Simulation summary

vdW-DF-C09 predicts that As<sub>2</sub>Pd in No. 139 has an average volume per atom of 17.8 Å^3/atom. Measurements on As2Pd (Pa-3) find a volume of 17.87 Å³/atom (diffraction).
DFT (LDA) gives PtNi3Si4 in Pm an average volume per atom of 12.3 Å^3/atom.
DFT-PBE gives VFe<sub>3</sub>N in No. 221 (remark: doubtful) a lattice parameter along the a axis of 3.763 Å, a density of 7.247 g/cm^3 and a mean NN distance of 2.037 Å.
DFT (LDA) predicts that SnWTe4 in P-6m2 (-1.5% biaxial strain in the (0001) plane) has a computed energy gap of 0.00 eV.
SevenNet-0 (machine-learned potential) gives MgMnS<sub>2</sub> in No. 160 (remark: not the ground state) a single-crystal elastic constant C44 of 17.30 GPa, a Poisson's ratio ν<sub>H</sub> in the Hill approximation of 0.340, a polycrystalline longitudinal elastic wave velocity v<sub>l</sub> of 5.465 km s⁻¹, an isotropic aggregate V<sub>S</sub> of 2.694 km s⁻¹ and a θ<sub>D</sub> from the mean sound velocity of 318.6 K.
DFT (LDA) gives Ag<sub>6</sub>GeCrS<sub>8</sub> in No. 6 a computed E<sub>g</sub> (direct) of 0.536 eV.
DFT (LDA) gives In4AlP2Sb3 in R3m (+1.5% biaxial strain in the (0001) plane) an average volume per atom of 29.6 Å^3/atom.
DFT (r2SCAN) gives LaPbAlTiO<sub>6</sub> in No. 131 (biaxially strained by -1% in the (001) plane) a computed energy gap of 2.47 eV.
DFT-PBE gives Ir3Te5Se in Cm (-0.8% biaxial strain in the (010) plane) a lattice parameter along the a axis of 19.75 Å, a lattice constant b of 4.041 Å, a c lattice constant of 5.318 Å, a density of 10.12 g/cm^3, a mean NN distance of 2.612 Å and a minimum first-shell distance around Ir of 2.558 Å.
LAK predicts that L10 FePd in No. 123 has a DOS near E<sub>F</sub> (about ±0.2 eV) of 0.531 states/eV per atom, an average electron speed at the Fermi level of 5.732 10⁵ m/s, a spin polarisation of the electronic states near the Fermi level of -55.10 % and a largest local spin magnetic moment μ<sub>spin</sub> of 3.226 μB. In experiments on it, the ordered moment is 3.01 μB (for Fe, extrapolated from room temperature to 0 K, by neutron diffraction).
DFT-PBEsol gives TaSi2C3 in P3m1 (-0.5% biaxial strain in the (0001) plane) a DOS near E<sub>F</sub> (about ±0.2 eV) of 0.410 states/eV per atom, a strain-induced change in total energy of 0.970 meV atom⁻¹ and a ⟨σ<sub>∥</sub>⟩ (tension positive) of -2.509 GPa.
DFT-PBE gives Sr2MgReO6 in Fm-3m (+1.2% shear strain between [001] and [110]) a mean NN distance of 2.120 Å, a minimum first-shell distance around Sr of 2.804 Å and a longest Sr–X distance (X = first-shell neighbor) of 2.835 Å.